First-principles data

Ag4TeSe3S2 (No. 8); PET-OMat-S (machine-learned potential) (remark: doubtful: the cell and its end members may not have kept one structure); formation energy referenced to the I4/m phases of Ag4TeSe5 and Ag4TeS5: 3.927 meV atom⁻¹
B2 CoGa, beryllium at the gallium position, substitution level 1/16; r2SCAN meta-GGA; energy of substitution: -0.1 eV
AgCo2NiF8, (010)-oriented film, ~10 Å thick, indexed on the ordered crystal's axes, outermost F replaced by H; HISS (remark: doubtful: this k-mesh is coarse for a metal); workfunction: 5.5 eV
EuCu3Mn4O12 (Im-3), Cr substituting for Mn, 1 in 8; DFT (PBEsol) (remark: not the ground state); energy of substitution: -0.7 eV
Ge3Si (No. 63), neutral copper interstitial, Ge-rich environment, 32 atoms per supercell; DFT (PBEsol); E_form: 1.5 eV
RbLuO2 (No. 194); BEEF-vdW; effective mass of electrons: 0.39 m_0
RbBaHgBi (No. 216); MACE-MPA-0+D3(BJ) (machine-learned potential); longitudinal wave speed c_L in a polycrystal: 2.510 km/s; speed of sound (shear waves, polycrystal): 1.389 km/s; Debye temperature from elastic constants: 137.4 K
V4GeSiN2(11-20) (No. 187), 4.4 Å slab; r2SCAN meta-GGA; workfunction: 4.0 eV
HfTaSe (No. 129); r²SCAN+D3(BJ); density of states within about 0.4 eV of the Fermi energy: 0.553 states/eV per atom
IrSn (No. 164), nickel at the tin position, substitution level 1/18; PET-OMat-S (machine-learned potential); energy of substitution: 2.4 eV
Cd6SeTe5 (No. 156), neutral selenium-on-tellurium antisite defect (site 1 of 5), 36-atom supercell; r2SCAN meta-GGA; mean outward displacement of first-shell atoms from the defect site: -0.137 Å; maximum host-atom displacement Δr_max: 0.150 Å
Zr3TiNi4Ge4 (No. 215); DFT-LDA; mean atomic volume: 15 Å³/atom
YScN2(10-10) (No. 166), 4.8 Å slab; DFT (PBEsol); surface energy: 3.0 J/m2
PtCu8 (I4/mmm), (001) surface, 7.3 Å film; r2SCAN meta-GGA; workfunction: 4.6 eV
Mg4Ag3In (No. 123), thallium at the indium position, substitution level 1/4; r2SCAN meta-GGA; energy of substitution: 0.3 eV
Sr2CoPdN (No. 123), hafnium at the strontium position, substitution level 1/12; DFT (PBEsol); energy of substitution: -0.7 eV
UIrSi3 (No. 107); PBEsol+D3(BJ); density of states within about 0.2 eV of the Fermi energy: 1.378 states/eV per atom; spin polarisation of the electronic states near the Fermi level: 66.65 %; largest local magnetic moment (spin contribution): 1.910 μB
Ta4N5 (I4/m), Fe substituting for Ta, 1 in 16; r²SCAN-L (remark: doubtful: it includes the strain energy of another functional's geometry); energy of substitution: 2.3 eV
NbMoC2 (No. 189); HSE06 hybrid DFT; calculated bandgap: 0.0 eV
Al4AsSb3 (No. 156), neutral antimony-on-arsenic antisite defect, supercell size: 72 atoms, reference: pure elements; MACE-MPA-0 (machine-learned potential); E_form: 0.4 eV
YCo2BGe, (100)-oriented film, slab thickness of about 7 Å, surface indexed in the ordered cell; optPBE-vdW; workfunction: 4.0 eV
LiCrBr4, neutral chromium-on-lithium antisite defect in a sheet, 36-atom supercell; DFT (PBEsol); workfunction: 5.0 eV
HfPo (P63/mmc); r2SCAN meta-GGA; mean atomic volume: 25 Å³/atom [lab value: volume 23.95 Å³/atom (diffraction)]
MgCd3Zn2S6(10-10) (No. 157), 17.9 Å slab; EV93; calculated minimum direct band gap: 2.533 eV